DFT results

formula & symmetry & measured & method & remark & calculated band gap [eV] \\
\hline
HoCuS$_{2}$ & Pnma, #62 & - & TASK & 4f levels left out & 2.41 \\
MgMnTi$_{2}$O$_{6}$ & R3, #146 & - & HSE & - & 3.67 \\
BaMn$_{2}$As$_{2}$ & I4/mmm, #139 & band gap = 0.86 eV (single crystal, infrared transmission) & r²SCAN & - & 0.59 \\
HfMoO4 & Cmmm & - & HSE & - & 1.11 \\
Ba$_{2}$PI & R$\bar{3}$m, #166 & - & HSE & - & 1.98 \\
Ag$_{2}$ZnSnTeSe$_{3}$ & Cm, #8 & - & HSE & - & 0.48 \\
NaFeN & P6$_{3}$mc, #186 & - & r²SCAN & - & 1.25 \\
Zn$_{3}$O(SO$_{4}$)$_{2}$ & P2$_{1}$/m, #11 & - & DD-r²SCANH with spin-orbit coupling & - & 7.82 \\
RbAlF4 & P4/mbm & - & HSE & - & 9.65 \\
Ba3SrSb2O9 & P63/m & - & r²SCAN & - & 4.19 \\
antiperovskite Lu3InN & Pm-3m & - & r²SCAN & - & 0.00 \\
YSb$_{24}$As$_{7}$S$_{48}$ & Cm, #8 & - & r²SCAN+D4 & - & 1.14 \\